First-principles data

When C30H18 (C2/c) (P = 4 GPa) is calculated with HSE06+D3, the volume per atom is 9 Å³ per atom. Experimentally, C30H18 (C2/c) at ambient pressure has a volume of 10.65 Å³/atom (296 K, diffraction). When Th4N2Bi2SO (C222) ((100) biaxial strain, ε = +1%) is calculated with DFT-PBEsol, the volume per atom is 23 Å³ per atom. When double perovskite WCdBa2O6 is calculated with DFT-r2SCAN, the volume per atom is 15 Å³ per atom. We ran r2SCAN+rVV10 on SnZr2Se6 (C2/m) and found that its volume per atom is 27 Å³ per atom. When Fe3Ta (Pm-3m) is calculated with DFT-r2SCAN (remark: doubtful), the volume per atom is 13 Å³ per atom. When Al6V2Ta3 (Cmmm) is calculated with DFT-PBEsol, the volume per atom is 15 Å³ per atom. When AlMo (R-3m) is calculated with DFT-PBEsol, the volume per atom is 15 Å³ per atom. When Fe3CoMnNi (P4mm) (-1.6% biaxial strain in the (001) plane) is calculated with MEAM (force field), the volume per atom is 12 Å³ per atom. When TiZr3Se8 (Imm2) is calculated with PET-OMat-S (machine-learned potential), the volume per atom is 26 Å³ per atom. When Al4In2Sb3As3 (P3m1) is calculated with DFT-PBEsol, the volume per atom is 28 Å³ per atom. When MoCl6 (P-31m) (at 2 GPa) is calculated with r2SCAN+D3(BJ), the volume per atom is 22 Å³ per atom. We ran TM on Y4As3P (Pm-3m) and found that its volume per atom is 24 Å³ per atom.